SnCu2Te3 (Imm2, No. 44), +3% equibiaxial strain in (010) / LDA / mean atomic volume 28.8 Å³/atom
BaMgS2O8 (R-3), +2.4% biaxial strain in the (10-10) plane / PBEsol / ΔE vs. the undeformed cell 4.453 meV/atom / direction-averaged in-plane stress σip (positive for tension) 2.265 GPa
CuH4WNS4 (I-4, No. 82) / rVV10 (remark: without LO-TO splitting) / top zone-centre optical mode 3259 cm⁻¹
W5Mo2 (R-3m, No. 166), lattice fixed to that of Ti2W5 / OFR2 / calculated energy band gap 0.00 eV
VK3Se4 (I-43m, No. 217) / HSE06 / theoretical density 3.143 g/cm³ / average nearest-neighbor distance ⟨dNN⟩ 2.648 Å / unit-cell parameter a 7.998 Å / avg. NN distance at the K site (4 neighbors) 3.265 Å
In2Ga2SSe3 (Pm) / DD-r2SCANH / calculated energy band gap 1.85 eV
2H-molybdenum(IV) telluride (P63/mmc, No. 194), at 3 gigapascals / rev-vdW-DF2 (remark: without LO-TO splitting) / top zone-centre optical mode 290 cm⁻¹ [observed: MoTe2 (P63/mmc) at ambient pressure: highest zone-centre phonon 290 cm⁻¹ (micro-Raman)]
Sn2ZrS3Se3 (P3m1, No. 156) / HSE06+D3(BJ) / calculated smallest direct gap 1.579 eV
HfSeH2 (R3m, No. 160), -2.25% equibiaxial strain in (0001), other strain components zero / HSE06 (remark: without LO-TO splitting) / top zone-centre optical mode 1521 cm⁻¹
NiMo (P21/m, No. 11) / PET-OMat-S (machine-learned potential) (remark: without LO-TO splitting) / top zone-centre optical mode 278 cm⁻¹
Ta2AlScO8 (Imm2, No. 44) / PET-OMat-S (machine-learned potential) (remark: without LO-TO splitting) / top zone-centre optical mode 832 cm⁻¹
SnNiIn (F-43m, No. 216) / r2SCAN / enthalpy of formation -0.20 eV atom⁻¹
LiK2CsCl4 (Cmmm, No. 65) / rev-vdW-DF2 (remark: doubtful: the cell and its end members may not have kept one structure) / formation energy referenced to the Cmmm phases of CsK3Cl4 and CsLi3Cl4 -9.489 meV/atom
Hg3NI3 (Pm, No. 6) / PBEsol / lowest zone-center optical phonon frequency (negative if imaginary) 15.99 cm⁻¹
TaTi2Al4 (I4/mmm) / LDA / electronic DOS in a window of about ±0.2 eV centered on the Fermi energy 0.552 states/eV per atom
HgMn2Mg3Te6 (P3m1, No. 156) / LDA+U (remark: not the ground state) / electron effective mass m* 0.12 m₀
Pd2YLa (P4/mmm, No. 123) / HSE06 / electronic DOS in a window of about ±0.2 eV centered on the Fermi energy 0.622 states/eV per atom / Fermi velocity averaged over the Fermi surface 6.118 10⁵ m/s
Ca2Rh3Mg (R-3m) / rVV10 / calculated energy band gap 0.00 eV
AgAsO3 (C2/m, No. 12) / r2SCAN / unit-cell parameter a 4.998 Å / b lattice parameter 8.442 Å / unit cell dimension c 6.243 Å / theoretical density 6.290 g/cm³ / average nearest-neighbor distance ⟨dNN⟩ 1.933 Å / interaxial angle β in the conventional cell 112.3 degrees
Ta2AlLaO8 (P2/m, No. 10) / PET-OMAD-S (machine-learned potential) (remark: without LO-TO splitting) / top zone-centre optical mode 806 cm⁻¹
InRbS2 (I-4m2, No. 119) / DSH / calculated energy band gap 3.43 eV
AgZnSrBa (F-43m, No. 216) / PBEsol / mean atomic volume 30.1 Å³/atom
Zn4Cs4As3P (Imm2, No. 44) / MACE-MPA-0 (machine-learned potential) / mean atomic volume 31.4 Å³/atom
WPbBaO6 (P312, No. 149) / PBEsol / elastic stiffness coefficient c33 74.73 GPa / elastic stiffness coefficient c44 26.28 GPa / Poisson's ratio (Hill) 0.344 / vL (polycrystal) 4.003 km s⁻¹ / transverse sound velocity vt of the polycrystalline aggregate 1.954 km s⁻¹ / Debye temperature derived from elastic moduli 257.7 K
V3S5Se (Cm, No. 8) / r2SCAN+rVV10 / theoretical density 4.146 g/cm³ / average nearest-neighbor distance ⟨dNN⟩ 2.304 Å / unit-cell parameter a 12.75 Å / b lattice parameter 3.209 Å / unit cell dimension c 8.146 Å / interaxial angle β in the conventional cell 109.6 degrees
Al2In3P2As3 (Imm2, No. 44), [100], [001] shear strain component = +4.5% / optB88-vdW / ΔE vs. the undeformed cell 6.686 meV/atom / stress in shear 1.850 GPa
Ba3P2O2Te6 (P-3m1, No. 164) / WC / calculated energy band gap 0.00 eV
Ni3Fe3SbAs2 (P-62m, No. 189) / r2SCAN+rVV10 (remark: not the ground state) / electronic DOS in a window of about ±0.4 eV centered on the Fermi energy 0.592 states/eV per atom / spin polarization ratio near the Fermi energy -28.26 % / max. atomic spin moment ms 2.913 μ_B
HfTiGe (I4/mmm) / HSE06 / mean atomic volume 17.6 Å³/atom
Cs3SbTe3 (R3m) / PBEsol / directional harmonic mean hole mass ⟨1/mh*⟩⁻¹ 1.144 m₀ / GH 6.42 GPa / Young's modulus E in the Hill approximation 16.20 GPa / elastic stiffness coefficient c11 17.35 GPa / elastic stiffness coefficient c12 5.14 GPa
InLiSb (P-3m1, No. 164) / PBEsol (remark: without LO-TO splitting) / top zone-centre optical mode 305 cm⁻¹
Zn4HgTe4S (I-4, No. 82) / r2SCAN / mean atomic volume 27.6 Å³/atom